Compound  Symmetry  System  Functional  Remark  Result  measured
cubic Mg$_3$Sr  Fm$\bar{3}$m, cubic  -  DFT-r2SCAN  -  intrinsic resistivity at 300 K 23 μΩ·cm  -
tetragonal ordered In$_{0.5}$Al$_{0.25}$Ga$_{0.25}$Se  I$\bar{4}$2m, tetragonal  -  r²SCAN+SOC  -  cell volume per atom 26 Å^3/atom  -
trigonal ordered K$_{1.5}$Na$_{0.5}$Mo$_{0.5}$W$_{0.5}$O$_4$  P3m1, trigonal  +0.5% [11$\bar{2}$0] uniaxial strain  MACE-MPA-0 (machine-learned potential)  doubtful: the cells may differ in a second way, such as a distortion that only some of them made, so their differences needn't come from the stated change  lowest ω$_{opt}$(Γ) (< 0 if imaginary) 25.69 1/cm  -
MgTe  F-43m  -2% uniaxial strain along [110]  AM05  -  strain energy per atom 1.851 meV atom⁻¹; uniaxial stress (+ tensile, − compressive) -0.747 GPa  -
HfIrPtAu  Pmmm  -  DFT-HSE06  without LO-TO splitting  top zone-centre optical mode 172 1/cm  -
tetragonal SrHfPt$_2$  P4/mmm, tetragonal  -  SevenNet-l3i5 (machine-learned potential)  -  lowest ω$_{opt}$(Γ) (< 0 if imaginary) 52.53 1/cm  -
CoNiGe2  Pmc21  -  DFT-PBEsol  -  electron-phonon mass enhancement parameter λ 0.318; 300 K electron mean free path 4.427 nm  -
rhombohedral BaBi$_2$S$_4$  R$\bar{3}$m, rhombohedral  -  GAM  -  m$_e$* 0.36 mₑ  -
monoclinic Al$_2$GaB$_2$P$_5$  Cm, monoclinic  +4.5% [010] uniaxial strain  DFT-HSE06  -  cell volume per atom 17 Å^3/atom  -
SrPd3PtAg  R3m  -  WC  doubtful: it includes the strain energy of another functional's geometry  enthalpy of mixing ΔH$_{mix}$ from the F$\bar{4}$3m end members SrPd$_4$Ag and SrPt$_4$Ag -1.568 meV atom⁻¹  -
tetragonal ordered Mg$_{0.5}$Cd$_{0.5}$SiP$_2$  I$\bar{4}$, tetragonal  -  r²SCAN+D3(BJ)-ATM  -  hole conductivity effective mass (directional harmonic mean) 0.371 mₑ; highest zone-center phonon frequency of the computed cell 486.7 1/cm; enthalpy of mixing ΔH$_{mix}$ from the I$\bar{4}$2d end members CdSiP$_2$ and MgSiP$_2$ -2.024 meV atom⁻¹  -
rock-salt GaTe  Fm-3m  -  revTPSS  -  electronic DOS in a window of about ±0.2 eV centered on the Fermi energy 0.394 states/eV per atom; average band velocity magnitude at E$_F$ 11.56 10⁵ m/s  -
trigonal HfSn$_2$O$_6$  P$\bar{3}$1m, trigonal  +2.4% uniaxial deformation along [0001], cell otherwise fixed  DFT-HSE06  -  computed E$_g$ (direct) 4.761 eV; strain energy per atom 5.361 meV atom⁻¹; uniaxial stress (+ tensile, − compressive) 5.875 GPa  -
triclinic AgMnInS$_3$  P1, triclinic  -  DFT-r2SCAN  -  max. atomic spin moment m$_s$ 4.287 μ_B  -
cubic Mn$_2$FeGa  F$\bar{4}$3m, cubic  -  PBEsol+SOC  -  magnetic moment 1.6 Bohr magnetons per atom  Mn2FeGa (tetragonal Heusler (D0_22-type), I4/mmm): saturation moment per atom = 0.1775 μB (5 K, magnetometry)
orthorhombic Al$_3$NP$_2$  Imm2, orthorhombic  pressurized to 15 GPa  DFT-HSE06  -  cell volume per atom 15 Å^3/atom  -
cubic Sc$_3$NbO  Pm$\bar{3}$m, cubic  -  DFT-PBEsol  -  lowest ω$_{opt}$(Γ) (< 0 if imaginary) 130.1 1/cm; electron-phonon mass enhancement parameter λ 0.755; 300 K electron mean free path 2.252 nm  -
tetragonal ordered Sr$_{0.5}$Ca$_{0.5}$PdSi  P4mm, tetragonal  -  DFT-r2SCAN  -  300 K lattice-scattering resistivity in the basal plane 32.99 μΩ·cm; phonon-limited resistivity along the c axis at 300 K 91.81 μΩ·cm; electron-phonon mass enhancement parameter λ 0.638; 300 K electron mean free path 3.997 nm  -
tetragonal BaScAl  P4/nmm, tetragonal  using the BaScSn cell parameters  WC  -  electronic DOS in a window of about ±0.2 eV centered on the Fermi energy 0.806 states/eV per atom  -
LiO  P42/mnm  at 5 GPa  DFT-HSE06  -  computed E$_g$ 5.6 eV  LiO (P63/mmc) at ambient pressure: optical gap = 3.0 eV (powder, 295 K, UV/Vis diffuse reflectance)
tetragonal GeTe$_3$  P4/mmm, tetragonal  -  SevenNet-0 (machine-learned potential)  without LO-TO splitting  top zone-centre optical mode 56 1/cm  -
orthorhombic CoAu$_5$  Cmmm, orthorhombic  -  DFT-r2SCAN  not the ground state  electronic DOS in a window of about ±0.2 eV centered on the Fermi energy 0.315 states/eV per atom; spin polarisation near the Fermi level -16.35 %; max. atomic spin moment m$_s$ 2.056 μ_B  -
tetragonal ordered In$_{0.5}$Al$_{0.5}$P$_{0.75}$As$_{0.25}$  P$\bar{4}$m2, tetragonal  -  SevenNet-l3i5 (machine-learned potential)  -  ΔE$_f$ -0.4 eV atom⁻¹  -
tetragonal BeHgPb$_2$As$_4$  I$\bar{4}$2m, tetragonal  -  DFT-PBEsol  without LO-TO splitting  top zone-centre optical mode 485 1/cm  -